{"compound": "tetragonal SeO₃", "space_group": "P4̄2₁c, No. 114", "system": "at 2 gigapascals", "method": "rev-vdW-DF2", "electron effective mass [electron masses]": 0.56}
{"compound": "hexagonal Re₂MoTe₆", "space_group": "P6̄m2, No. 187", "method": "DFT-LDA", "density of states within about 0.2 eV of the Fermi level [states/eV per atom]": 0.767}
{"compound": "cubic Ni₂In", "space_group": "Fd3̄m, No. 227", "method": "DFT (PBEsol)", "volume [Å³ per atom]": 13.4, "measured": "Ni2In (P63/mmc): volume = 12.97 Å³/atom (diffraction)"}
{"compound": "rhombohedral Ga₄Al₃P₃Sb₄", "space_group": "R3m, No. 160", "method": "r2SCAN meta-GGA", "lattice constant a [Å]": 4.148, "lattice constant c [Å]": 71.23, "density [g/cm³]": 4.411, "mean distance to the nearest neighbour [Å]": 2.474}
{"compound": "tetragonal Sr₃Mg₄La", "space_group": "P4/mmm, No. 123", "method": "HSE06 hybrid DFT", "remark": "doubtful: it includes the strain energy of another functional's geometry", "formation energy [eV per atom]": -0.08}
{"compound": "trigonal Na₂BeGeAs₂", "space_group": "P3m1, No. 156", "method": "DFT-LDA", "hole mass (harmonic mean over directions) [m_e]": 0.205, "shear modulus (Hill average) [GPa]": 23.82, "Young's modulus (Hill average) [GPa]": 60.72, "elastic constant C11 [GPa]": 130.1, "elastic constant C12 [GPa]": 32.60}
{"compound": "trigonal Se", "space_group": "P3121", "method": "MS2", "electron effective mass [electron masses]": 0.24}
{"compound": "CrCo4Ga3", "space_group": "P4/mmm", "system": "at 16 GPa", "method": "DFT-LDA", "density of states within about 0.2 eV of the Fermi level [states/eV per atom]": 0.749, "spin polarisation near the Fermi level [%]": 49.63, "largest spin moment on one atom [μB]": 1.344, "magnetocrystalline anisotropy (positive for an easy axis) [meV/atom]": 0.036, "magnetocrystalline anisotropy per volume (positive for an easy axis) [MJ/m³]": 0.555, "orbital moment of the most magnetic element [μB]": 0.005}
{"compound": "monoclinic Sn₃Bi₆SbAs₂", "space_group": "C2/m, No. 12", "method": "DFT-LDA", "density of states within about 0.4 eV of the Fermi level [states/eV per atom]": 0.553}
{"compound": "hexagonal Ni₃CuInBi", "space_group": "P6̄m2, No. 187", "method": "DFT (PBEsol)", "density of states within about 0.2 eV of the Fermi level [states/eV per atom]": 0.484}
{"compound": "orthorhombic Ba₃PbO₄", "space_group": "Amm2, No. 38", "method": "mTASK", "calculated smallest direct gap [eV]": 3.776}
{"compound": "BaSrNb4O12", "space_group": "P2/m", "system": "+2.4% biaxial strain in the (100) plane", "method": "r2SCAN meta-GGA", "electron effective mass [electron masses]": 0.81}